| compound | space group | theory | remark | total magnetic moment per atom [μB/atom] | measured |
|---|---|---|---|---|---|
| Fe3As | Pm-3m | PBE | - | 1.9 | - |
| Y3LaCaSi3O13 | P63, #173 | r2SCAN | - | 0.0 | - |
| chromium nickel boride CrNiB | Cmcm, #63 | r2SCAN | - | 0.0 | - |
| BaAgAs | P63/mmc | HSEsol | - | 0.0 | - |
| rubidium manganese chloride Rb2MnCl5 | Cmcm, #63 | r2SCAN+U+rVV10 | the magnetic order is undecided | 0.5 | - |
| strontium lanthanum manganese oxide Sr3La2Mn2O9 | I4mm, #107 | r2SCAN+U | the magnetic order is undecided | 0.5 | - |
| ThPdPb | P-62m | r2SCAN | - | 0.0 | - |
| La2CdAl3 intermetallic | Pmm2, #25 | PBEsol | - | 0.0 | - |
| Mo2Mn4GaAl intermetallic | R-3m, #166 | r2SCAN | - | 1.4 | - |
| CaLiBN2 | P4/nmm, #129 | r2SCAN | - | 0.0 | - |
| CoCl2·2H2O | C2/m, #12 | r2SCAN+rVV10 | - | 0.0 | saturation moment per atom 0.3333 μB (in a saturating field, 4 K, magnetization) |
| Ba6Cs3Ge2Cl7 | P-31m, #162 | r2SCAN+rVV10 | - | 0.0 | - |
| sodium iridium selenide NaIrSe2 | Fd-3m, #227 | r2SCAN | - | 0.0 | - |
| doubly ordered perovskite WNiYNaO6 | - | r2SCAN+U | - | 0.0 | - |
| CaAuN | P42/mmc | r2SCAN | - | 0.0 | - |
| gadolinium vanadium boride GdV2B6 | P6/mmm, #191 | PBE | - | 0.0 | - |